Computed values

When Ba₂Zn₄Bi₃P (space group No. 21) is calculated with DFT-PBEsol (remark: without LO-TO splitting), the highest phonon wavenumber at q = 0 (without LO–TO splitting) is 209 cm⁻¹.

We ran DFT-HSE06 on BaInGa₃ (space group No. 119) ((001) in-plane biaxial strain of +1%) (remark: without LO-TO splitting) and found that its highest phonon wavenumber at q = 0 (without LO–TO splitting) is 197 cm⁻¹.

When TaRhNi₄ (space group No. 216) ((001) in-plane biaxial strain of -1.5%) is calculated with DFT-r2SCAN (remark: without LO-TO splitting), the highest phonon wavenumber at q = 0 (without LO–TO splitting) is 448 cm⁻¹.

When anatase titanium(IV) oxide (space group No. 141) is calculated with PET-OMAD-S (machine-learned potential) (remark: without LO-TO splitting), the highest phonon wavenumber at q = 0 (without LO–TO splitting) is 613 cm⁻¹. Experiment gives it a highest zone-centre phonon of 639 cm⁻¹ (anatase, powder, Raman).